First-principles data

At the PBE level, ScInO3 (P3m1) shows a ΔE_f of -2.42 eV/atom.
According to PBE+D3(BJ), γ-phosphorus(V) nitride (-3.6% biaxial strain parallel to (001)) has a directionally averaged hole effective mass (harmonic mean) of 0.931 m_e.
At the LAK level, ZrMoN2 (P-6m2) (remark: doubtful: it includes the strain energy of another functional's geometry) shows a ΔE_f of -0.96 eV/atom.
At the r2SCAN level, In3AlP4 (P-43m) (remark: doubtful: it includes the strain energy of another functional's geometry) shows a ΔE_f of -0.45 eV/atom.
According to PBEsol, Y3GaSc2N6 (Cm) has a volumetric mass density of 5.492 g/cc, a nearest-neighbor distance averaged over all atoms of 2.156 Å, a cell parameter a of 13.92 Å, a unit-cell edge length b of 3.351 Å, a lattice parameter c of 6.822 Å and a lattice angle β of the conventional cell of 104.1 °.
According to PET-OMat-S (machine-learned potential), GaInSb2 (P3m1) has a V/N of 33.4 Å3/atom.
According to Stillinger-Weber (force field), Zn3HgS2Se2 (Cm) ([100] axis strained uniaxially by +1.5%) has a V/N of 22.7 Å3/atom.
According to PBEsol, L12 Fe3Ge has a wavenumber of the lowest-lying optical phonon at the Brillouin zone centre (negative if imaginary) of 172.6 1/cm.
According to RPBE+D3, SnSi2C3 (P3m1) (-3% biaxial strain in the (0001) plane, other dimensions held) has a strain-induced change in total energy of 32.60 meV atom⁻¹ and an average in-plane stress (tensile positive) of -14.37 GPa.
At the r2SCAN+D4 level, wurtzite AlN (P63mc) (at 12 GPa) shows a directionally averaged hole effective mass (harmonic mean) of 0.705 m_e.
According to HSE06, orthorhombic perovskite rubidium niobate (-4.5% biaxial (001) strain at constant perpendicular cell length) has a computed minimum direct band gap of 4.023 eV.
At the PBEsol level, Al3As2Sb (I-4m2) (cell parameters taken from Ga3As2Sb) shows a computed E_gap of 1.05 eV.
At the PBEsol level, Pb3Ge2Te5 (R-3m) shows a ΔE_f of -0.24 eV/atom.
According to PBE, 2H-metallic silver has a volumetric mass density of 10.03 g/cc, a nearest-neighbor distance averaged over all atoms of 2.917 Å, a cell parameter a of 2.917 Å, a lattice parameter c of 4.846 Å and a smallest separation between any silver atom and another atom of 2.917 Å. In the lab, it shows a = 2.93, c = 4.79 Å (diffraction). In the lab, Ag (Fm-3m) shows a density of 10.5 g/cm³ (pure).
At the PBEsol level, CoVSi (F-43m) (+2% biaxial strain parallel to (001)) (remark: without LO-TO splitting) shows a highest Γ-point phonon frequency of 374 1/cm.
At the PBE level, ZnCuMg2O4 (R3m) shows a N(E) within ~0.2 eV of E_F of 0.405 states/eV per atom, an electron spin polarization in an energy window around E_F of -99.95 % and a largest local spin magnetic moment μ_spin of 0.601 μ_B.